Calculated properties

## MgYAu2Cd2 intermetallic [P-3m1, trigonal], +1% (0001) biaxial strain
r2SCAN results
out-of-plane strain normal to (0001): -0.810 %

## Al4Sn intermetallic [I4/m, tetragonal]
LDA results
remark: without LO-TO splitting
highest-frequency Γ mode without LO–TO splitting: 262 cm^-1

## niobium titanium carbide (NbTi3C4) [Cmmm, orthorhombic]
HSE06 results
formation enthalpy: -0.98 eV per atom

## CsMg4P2As [P4/mmm, tetragonal]
r2SCANh results
calculated band gap: 2.05 eV

## La2SnSe4 [C2/m]
PBEsol results
average volume per atom: 31.5 Å³/atom

## lanthanum rhodium telluride (LaRhTe) [F-43m, cubic]
PBEsol results
stiffness matrix element C44: 25.05 GPa
νH: 0.339
longitudinal sound velocity vl (polycrystalline): 4.192 km/s
polycrystalline transverse sound velocity: 2.071 km/s
Debye temperature derived from elastic moduli: 237.9 K

## zirconium ruthenium tantalum nitride (ZrRu2TaN4) [P2/m, monoclinic]
PBEsol results
average volume per atom: 10.1 Å³/atom

## PtAlSi [P4/nmm]
HSE06 results
N(E) within ~0.2 eV of EF: 0.280 states/eV per atom

## MgZrNi4 [F-43m]
MACE-MPA-0 (machine-learned potential) results
remark: without LO-TO splitting
highest-frequency Γ mode without LO–TO splitting: 288 cm^-1

## ordered ZnS0.25Se0.5Te0.25 [Amm2, orthorhombic]
r2SCAN results
lattice parameter along the a axis: 4.044 Å
unit-cell parameter b: 8.085 Å
cell length c: 11.42 Å
calculated density: 5.150 g cm⁻³
avg. NN distance rNN: 2.419 Å

## tetragonal silicon disulfide, -0.8% (001) biaxial strain
r2SCAN results
remark: without LO-TO splitting
highest-frequency Γ mode without LO–TO splitting: 546 cm^-1
experimental value: unstrained SiS2 (bulk chain structure of edge-sharing tetrahedra, Ibam): highest zone-centre phonon = 630 cm⁻¹ (Raman)

## tantalum niobium germanide (TaNbGe) [Fmmm, orthorhombic]
PET-MAD-S 1.6 (machine-learned potential) results
average volume per atom: 16.8 Å³/atom